Computed values

Within AM05, tetragonal CsLaMoO₅ (P4/nmm, tetragonal) (remark: doubtful: it includes the strain energy of another functional's geometry) is found to have a heat of formation of -2.53 eV/atom.
Within PBE, a 2D sheet of platinum diselenide (uniaxial ΔL/L0 = -2.4% along the in-plane direction orthogonal to a shortest lattice vector) is found to have a calculated lowest direct bandgap of 1.450 eV.
Within LDA, tetragonal Fe₃CoMnNi (P4mm, tetragonal) is found to have a heat of formation of -0.03 eV/atom.
monoclinic silver lanthanum tungstate (C2/m, monoclinic) was studied in PET-OMAD-S (machine-learned potential), where its V/N equals 14.0 Å³/atom.
tetragonal SnSiC₂ (P4̄m2, tetragonal) was studied in PET-OMAD-S (machine-learned potential), where its V/N equals 12.9 Å³/atom.
trigonal MgZn₃O₄ (P3m1, trigonal) was studied in HSE06@PBE, where its calculated energy gap equals 2.99 eV. Experimentally, Mg0.25Zn0.75O (alloy, wurtzite, P63mc) has a band gap of 3.8 eV (film, 300 K, optical absorption).
trigonal InGaAlP₃ (P3m1, trigonal) was studied in PBE, where its V/N equals 22.6 Å³/atom.
cubic BaSrNb₂O₆ (Fm3̄m, cubic) was studied in PBE, where its heat of formation equals -2.87 eV/atom.
tetragonal GeSi₅N₈ (I4̄, tetragonal) (+1.6% biaxial strain parallel to (001), zero out-of-plane strain) was studied in PBEsol (remark: doubtful), where its hole effective mass (harmonic mean over directions) equals 1.305 m₀.
orthorhombic Al₂SbP (Ima2, orthorhombic) was studied in PBEsol, where its heat of formation equals -0.26 eV/atom.
A 2D sheet of BiSbS₃ (uniaxial ΔL/L0 = +0.75% along the in-plane direction orthogonal to a shortest lattice vector) was studied in LDA (remark: doubtful), where its electron affinity χ equals 5.31 eV.
orthorhombic SnTiO₄ (Cmmm, orthorhombic) was studied in PBE, where its crystal density equals 5.477 g/cm3, its mean NN distance equals 2.001 Å, its lattice constant a equals 6.706 Å, its b lattice parameter equals 6.730 Å, its c-axis lattice parameter equals 3.098 Å and its average distance from the Sn site to its 6 nearest neighbors equals 2.082 Å.
Within PBEsol, tetragonal SrAl₂Te₄ (I422, tetragonal) is found to have a crystal density of 4.853 g/cm3, a mean NN distance of 2.752 Å, a lattice constant a of 8.201 Å, a c-axis lattice parameter of 6.634 Å and an average distance from the Sr site to its 8 nearest neighbors of 3.447 Å.
W2Si3C5 (R3m) was studied in PBEsol, where its V/N equals 11.2 Å³/atom.
V2RuCoSi2 (R-3m) (-0.5% biaxial strain in the (0001) plane) was studied in SevenNet-0 (machine-learned potential), where its strain energy per atom equals 0.446 meV per atom and its half-trace of the in-plane stress tensor (compression negative) equals -0.911 GPa.
Within PET-OMat-S (machine-learned potential), tetragonal TaMnP (P4/nmm, tetragonal) is found to have a heat of formation of -0.73 eV/atom.